DFT results

Formula  Symmetry  System  Functional  Remark  Result  measured
Li₂B₄O₇ (dilithium tetraborate)  I4₁cd, no. 110  -  RPBE  it relaxed far from the starting structure  volume 10.1 Å³/atom  volume = 8.89 Å³/atom (diffraction)
FeGeH₆O₆  P1, no. 1  -  revPBE  -  magnetic moment 0.29 μB/atom  -
ω-tungsten diboride  -  -  optB88-vdW  -  bulk modulus 317 GPa  bulk modulus = 349 GPa (powder, ultrasonic)
As₂Na₂OTi₂  I4/mmm, no. 139  -  vdW-DF-cx  -  lattice constant a 4.034 Å; lattice constant c 15.275 Å  a = 4.081, c = 15.331 Å (anti-K2NiF4 type, 310 K, powder neutron diffraction)
cubic CsPbCl3  Pm-3m  -  MS2  -  formation energy -1.60 eV/atom  -
SrB₄O₇ (strontium tetraborate)  Pmn2₁, no. 31  -  DFT-PBE  -  lattice constant a 10.826 Å; lattice constant b 4.471 Å; lattice constant c 4.279 Å  a = 10.724, b = 4.447, c = 4.239 Å (diffraction, on the paper's own axes)
rock-salt barium selenide  Fm3̄m, no. 225  -  revTPSS  -  formation energy -2.19 eV/atom  formation enthalpy = -89 kcal/mol (298.15 K)
cubanite (CuFe2S3)  Pnma  -  DFT (r2SCAN)  in its own antiferromagnetic order  magnetic moment 0.00 μB/atom  -
Ag₄V₂O₇ (silver pyrovanadate)  Pbca, no. 61  -  revPBE  it relaxed far from the starting structure  formation energy -1.27 eV/atom  -
Be (beryllium)  P6₃/mmc, no. 194  -  B3LYP  -  lattice constant a 2.265 Å; lattice constant c 3.533 Å  a = 2.286, c = 3.584 Å (hcp)
ZnBr2  I41/acd  -  rVV10  -  volume 29.1 Å³/atom  volume = 29.42 Å³/atom (diffraction)
rock-salt lanthanum nitride  -  -  DFT-PBEsol  -  formation energy -1.38 eV/atom  formation enthalpy = -303.34 kJ/mol (rock-salt, 298 K)
AuSe  C2/m  -  vdW-DF3-opt2  -  volume 23.0 Å³/atom  volume = 23.02 Å³/atom (diffraction)
K2Zn(CN)4  Fd-3m  -  SCAN  -  volume 21.9 Å³/atom  volume = 22.41 Å³/atom (diffraction)
Ba3Dy2P4S16  Pbcn  -  r²SCAN+D3  -  lattice constant a 19.087 Å; lattice constant b 10.240 Å; lattice constant c 12.593 Å  a = 19.112, b = 10.265, c = 12.602 Å (293 K, diffraction, on the paper's own axes)
B₆P (boron subphosphide)  R3̄m, no. 166  -  r²SCAN+D4  -  volume 8.7 Å³/atom  -
C-type yttrium(III) oxide  -  -  HSE06+D3  -  bulk modulus 157 GPa  bulk modulus = 147 GPa (C-type cubic bixbyite, powder, high-pressure XRD)
Heusler AlNbNi₂  -  -  BLYP  -  volume 13.9 Å³/atom  -
GeTe₄Zr  Cmc2₁, no. 36  on the r2SCAN+rVV10 structure  CAM-B3LYP  -  theoretical least direct gap 3.23 eV  -
aragonite-type barium carbonate  -  -  DFT (r2SCAN)  -  lattice constant a 6.406 Å; lattice constant b 5.331 Å; lattice constant c 8.943 Å  a = 6.436, b = 5.31, c = 8.912 Å (298 K, diffraction, on the paper's own axes)
Sc2Co  I4/mcm  -  rVV10  -  magnetic moment 0.00 μB/atom  -
AsI₃ (arsenic(III) iodide)  R3̄, no. 148  -  r²SCAN+rVV10  -  lattice constant a 7.156 Å; lattice constant c 20.419 Å  a = 7.208, c = 21.415 Å (rhombohedral molecular, 300 K, hexagonal setting, synchrotron powder XRD)
zinc aluminate spinel  -  -  HSEsol  -  theoretical band gap 6.07 eV  -
CInTi₂ MAX phase  -  -  vdW-DF3-opt2  -  formation energy -0.74 eV/atom  -